{"compound": "BP", "space_group": "P-6m2", "method": "GFN1-xTB (tight binding)", "shear modulus (Hill average) [GPa]": 37.37, "Young's modulus (Hill average) [GPa]": 96.25, "energy relative to the P63/mmc structure [meV/atom]": 1.53, "Poisson's ratio (Hill average)": 0.288, "expt.": "BP (F-43m): shear modulus = 136 GPa, Young's modulus = 324 GPa, Poisson's ratio = 0.15 (polycrystal, derived from nanoindentation modulus and X-ray bulk modulus)"}
{"compound": "CoAgCu2", "space_group": "Pmm2", "method": "DFT-LDA", "density of states within about 0.2 eV of the Fermi level [states/eV per atom]": 0.890, "mean Fermi velocity [10⁵ m/s]": 2.922, "spin polarisation near the Fermi level [%]": -60.80, "largest spin moment on one atom [μB]": 1.438}
{"compound": "NaO", "space_group": "P-62m", "system": "-0.8% biaxial strain in the (11-20) plane", "method": "MACE-MPA-0 (machine-learned potential)", "volume [Å³ per atom]": 13.2, "expt.": "unstrained NaO (P-62m): volume = 12.40 Å³/atom (diffraction)"}
{"compound": "γ-KNO3", "system": "+3% uniaxial strain along [1-100]", "method": "DFT (PBE)", "volume [Å³ per atom]": 16.7, "expt.": "unstrained KNO3 (R3m): volume = 15.92 Å³/atom (diffraction)"}